CaTiF5 [C2/c] was studied in DFT-HSE06, where its computed electronic band gap equals 3.3 eV.
AgAsO3 [#148] was studied in DD-r²SCANH with spin-orbit coupling, where its computed electronic band gap equals 3.0 eV.
Br6Cs4Mg [#167] was studied in DFT-HSE06, where its computed electronic band gap equals 5.2 eV.
Within DFT-HSE06, C2MgO6Sr [#167] is found to have a computed electronic band gap of 7.2 eV.
Within DFT-HSE06, dicalcium lead tetraoxide [#55] is found to have a computed electronic band gap of 2.9 eV. Experiment gives it a band gap of 2.94 eV (orthorhombic, powder).
Within DFT-HSE06, La4LiO8Rh [#65] is found to have a computed electronic band gap of 1.8 eV.
Au2Se3Sn [#9] was studied in DFT-HSE06, where its computed electronic band gap equals 1.4 eV.
Within HSEsol, Lu12MoO48Y11 [#8] is found to have a computed electronic band gap of 2.3 eV.
Within DFT-r2SCAN, InLa2Te [#123] is found to have a computed electronic band gap of 0.0 eV.
C4ScTi3 [#221] was studied in DFT-r2SCAN, where its computed electronic band gap equals 0.0 eV.
ORbTl [#12] was studied in DFT-HSE06, where its computed electronic band gap equals 2.0 eV.
Ge3Hf5 [#193] was studied in r²SCAN+rVV10, where its computed electronic band gap equals 0.0 eV. Experimentally, it has a band gap of 0 eV (metallic, no gap).
spinel ZnIn2O4 [Fd-3m] was studied in DFT-HSE06, where its computed electronic band gap equals 3.0 eV.
Within DFT-HSE06, MoN2Nb [#59] is found to have a computed electronic band gap of 0.0 eV.
GaSi16Zr15 [#5] was studied in DFT-r2SCAN, where its computed electronic band gap equals 0.0 eV.
Ba6Hf5S16 [#139] was studied in DFT-HSE06, where its computed electronic band gap equals 1.3 eV.